Calculated properties

trigonal Bi4As2Se3 (P-3m1) by r2SCAN+rVV10 → mean Bader charge on bismuth atoms 0.93 e, mean Bader charge on arsenic atoms -0.80 e, mean Bader charge on selenium atoms -0.70 e
orthorhombic Al2Ga2Ba3 (Immm) by r2SCAN → barium 5p occupation number per atom 6.0, centroid of the occupied Ba 5p PDOS (EF = 0) -13.96 eV, gallium 4s occupation number per atom 1.3, centroid of the occupied Ga 4s PDOS (EF = 0) -5.83 eV, gallium 4p occupation number per atom 3.0, centroid of the occupied Ga 4p PDOS (EF = 0) -1.24 eV
orthorhombic Rh2CuF11 (Iba2) by r2SCAN+rVV10 → total magnetic moment per atom 0.29 Bohr magnetons per atom
ZnAs (Cm) by HSE06 → theoretical band gap 0.00 eV [measured: ZnAs (Pbca): band gap 0.9 eV (diffuse reflectance)]
rhombohedral BiYLaTe (R3m) by r2SCAN+rVV10 → shear modulus μ 32.8 GPa, Young's modulus 83.1 GPa, Poisson coefficient 0.27, volumetric mass density 7.21 g/cc, bulk modulus of elasticity 60.0 GPa, AU 2.2
rhombohedral ordered Mg0.5Zn0.5TiO3 (R3) by r2SCAN → formation energy from the elements -2.95 eV/atom
triclinic C30H22N8O2 (P-1) by r2SCAN+rVV10 → average Bader volume per C atom 9.8 Å3, average Bader volume per H atom 5.4 Å3, average Bader volume per O atom 20.7 Å3, average Bader volume per N atom 15.1 Å3
rhombohedral VNa3O3S (R3c) by r2SCAN → ab-plane effective electron mass 8.2 mₑ, electron effective mass along the c axis 6.3 mₑ
CsBe2H5 (P4132) by r2SCAN + SOC → spin-orbit-induced spin splitting in the valence band 15 meV, conduction-band spin splitting 6 meV
monoclinic Y6Se3S2 (C2/m) by r2SCAN → volume 24.1 Å^3/atom
hexagonal ordered LiBaAs0.5P0.5 (P-6m2) by r2SCAN+rVV10 → ab-plane effective electron mass 0.39 mₑ, electron effective mass along the c axis 0.59 mₑ
rhombohedral YbO3H3 (R-3) by r2SCAN → theoretical band gap 0.85 eV
monoclinic GaCuNi4 (C2/m) by r2SCAN → total magnetic moment per atom 0.00 Bohr magnetons per atom
rhombohedral AuCs8I3Br4 (R-3m) by r2SCAN+rVV10 → Cs–Br nearest-neighbor distance 3.61 Å, Cs–Au nearest-neighbor distance 3.70 Å, Cs–I nearest-neighbor distance 3.78 Å
Na3PtH4 (Cmcm) by r2SCAN → mean Bader charge on sodium atoms 0.80 e, mean Bader charge on platinum atoms -0.78 e, mean Bader charge on hydrogen atoms -0.41 e
cubic NiScAs (F-43m) by r2SCAN → Ni–As nearest-neighbor distance 2.51 Å, Sc–Ni nearest-neighbor distance 2.51 Å
monoclinic TbLa2Cs3Se6 (C2/m) by HSE06 (remark: 4f levels left out) → theoretical minimum direct band gap 3.06 eV
orthorhombic VLiCs2Se4 (Fddd) by r2SCAN+rVV10 shifted to the HSE06 gap → theoretical E_onset − Eg 0.09 eV, direct-transition absorption onset at α = 10 × 10⁴ cm⁻¹ 2.39 eV, optical absorption coefficient for vertical transitions at a wavelength of 589 nm 0.64 per μm, theoretical maximum power conversion efficiency of a 0.5 μm thick solar cell from direct absorption 19.2 %
monoclinic Zn7Au4Ba3 (C2/m) by r2SCAN → color coordinate L* 81, redness (a*) 1, b* 1, CIELAB chroma 2
triclinic C10H12AgN3O6 (P-1) by r2SCAN+rVV10 → theoretical minimum direct band gap 2.65 eV
V2MnCoIr2Al2 (P-4m2) by r2SCAN → ε″ (interband, 3 eV) 23, ε″ (interband, 5 eV) 10
monoclinic ZrPb3Na2Te6 (C2/m) by r2SCAN+rVV10 → sodium electric field gradient (Vzz) -0.116 ×10²¹ V/m², sodium electric field gradient (EFG) asymmetry parameter 0.30, absolute value of the nuclear quadrupole coupling constant of sodium 0.291 MHz, highest nuclear quadrupole resonance frequency of sodium 0.147 MHz, zirconium electric field gradient (Vzz) 3.19 ×10²¹ V/m², zirconium electric field gradient (EFG) asymmetry parameter 0.06
monoclinic C17H16O3 (P2_1) by r2SCAN+rVV10 → CBM effective mass 2.50 mₑ
triclinic C8H20Cl2CoN4O4 (P-1) by r2SCAN+rVV10 → ΔE_hull 333 meV atom⁻¹, energy of cohesion 4.03 eV/atom, volumetric mass density 1.63 g/cc